Calculations on Hf2N3V (space group #164) (-2.4% biaxial strain in the (11-20) plane) with r2SCAN meta-GGA yield a lattice constant a of 3.109 Å, a lattice constant c of 14.55 Å, a density of 11.99 g/cm³, a mean distance to the nearest neighbour of 2.130 Å, a shortest distance from V to its first shell of neighbours of 2.027 Å and a longest distance from V to its first shell of neighbours of 2.280 Å. Calculations on GdRh2As2 (space group P4/nmm) with PBE+U yield a lattice constant a of 4.246 Å and a lattice constant c of 10.07 Å. Calculations on N6Nb5Ta (space group #25) (-1% uniaxial strain along [100]) with DFT (PBE) yield a lattice constant a of 2.924 Å, a lattice constant b of 8.653 Å, a lattice constant c of 5.130 Å, a density of 9.332 g/cm³, a mean distance to the nearest neighbour of 2.224 Å and a shortest distance from Ta to its first shell of neighbours of 2.222 Å. Calculations on CuOSbSe (space group #160) (at 2 GPa) with DFT (PBEsol) yield a lattice constant a of 3.921 Å, a lattice constant c of 15.88 Å, a density of 6.602 g/cm³, a mean distance to the nearest neighbour of 2.242 Å, a shortest distance from Sb to its first shell of neighbours of 2.264 Å and a longest distance from Sb to its first shell of neighbours of 2.264 Å. With PBE+U, we obtain for Mn3NiO8Sn2 (space group #74) a lattice constant a of 6.204 Å, a lattice constant b of 12.72 Å and a lattice constant c of 8.993 Å. Calculations on ordered Rb0.5Li0.5CuBr3 (space group #119) (at 1.5 GPa) with r2SCAN meta-GGA yield a lattice constant a of 7.102 Å, a lattice constant c of 10.28 Å, a density of 4.478 g/cm³, a mean distance to the nearest neighbour of 2.638 Å and a mean distance from the Rb site to its 12 nearest neighbours of 3.581 Å. Calculations on N2NbV (space group #25) (+1.6% biaxial strain in the (001) plane) with DFT (PBE) yield a lattice constant a of 2.820 Å, a lattice constant b of 2.913 Å, a lattice constant c of 4.899 Å, a density of 7.090 g/cm³, a mean distance to the nearest neighbour of 2.151 Å and a shortest distance from N to its first shell of neighbours of 2.124 Å. Experimentally, CuO (C2/c) has a density of 6.45 g/cm³ (298 K). Calculations on CuO (space group #131) with DFT (PBE) yield a lattice constant a of 2.952 Å, a lattice constant c of 5.161 Å, a density of 5.873 g/cm³, a mean distance to the nearest neighbour of 1.960 Å, a shortest distance from O to its first shell of neighbours of 1.960 Å and a longest distance from O to its first shell of neighbours of 1.960 Å. Calculations on CuGa2InO4 (space group #187) with DFT (PBEsol) yield a lattice constant a of 2.981 Å, a lattice constant c of 12.23 Å, a density of 6.735 g/cm³ and a mean distance to the nearest neighbour of 1.970 Å. In the lab, LiI (cubic, Fm-3m) at ambient pressure shows a density of 4.076 g/cm³. In the lab, LiI (rock salt, Fm-3m) at ambient pressure shows a = 6 Å (X-ray diffraction). With DFT (PBE), we obtain for LiI (space group Fm-3m) (at 2 GPa) a lattice constant a of 5.857 Å, a density of 4.426 g/cm³, a mean distance to the nearest neighbour of 2.928 Å, a shortest distance from I to its first shell of neighbours of 2.928 Å, a longest distance from I to its first shell of neighbours of 2.928 Å and a change in volume of -7.966 %. With DFT (PBEsol), we obtain for CSiTa2 (space group #166) a lattice constant a of 3.108 Å, a lattice constant c of 19.76 Å, a density of 12.11 g/cm³ and a mean distance to the nearest neighbour of 2.308 Å. Calculations on Al7Ni (space group #187) with DFT (PBEsol) yield a lattice constant a of 2.832 Å, a lattice constant c of 17.59 Å, a density of 3.365 g/cm³ and a mean distance to the nearest neighbour of 2.685 Å. Calculations on O5TiW (space group #6) with r2SCAN meta-GGA yield a lattice constant a of 6.144 Å, a lattice constant b of 3.708 Å, a lattice constant c of 7.358 Å, a density of 6.182 g/cm³, a mean distance to the nearest neighbour of 1.857 Å and a β of the conventional cell of 92.61 °. As measured, AgTeTl (Pnma) has a = 8.775, b = 4.867, c = 7.763 Å (diffraction, on the paper's own axes). With DFT (PBE), we obtain for AgTeTl (space group #62) (-0.8% biaxial strain in the (001) plane) a lattice constant a of 8.692 Å, a lattice constant b of 4.894 Å, a lattice constant c of 8.153 Å, a density of 8.423 g/cm³, a mean distance to the nearest neighbour of 3.017 Å and a shortest distance from Ag to its first shell of neighbours of 2.843 Å. With DFT (PBE), we obtain for AgBrClLi (space group #123) a lattice constant a of 3.956 Å, a lattice constant c of 5.606 Å, a density of 4.356 g/cm³, a mean distance to the nearest neighbour of 2.797 Å, a shortest distance from Li to its first shell of neighbours of 2.797 Å and a longest distance from Li to its first shell of neighbours of 2.803 Å. In the lab, Al2Ti (Cmmm) shows a = 3.959, b = 12.094 Å (diffraction, on the paper's own axes). In the lab, Al2Ti (I41/amd) shows a density of 3.512 g/cm³ (X-ray density). Calculations on Al2Ti (space group #65) with r2SCAN meta-GGA yield a lattice constant a of 3.911 Å, a lattice constant b of 12.07 Å, a lattice constant c of 3.991 Å, a density of 3.590 g/cm³, a mean distance to the nearest neighbour of 2.719 Å and a shortest distance from Al to its first shell of neighbours of 2.707 Å.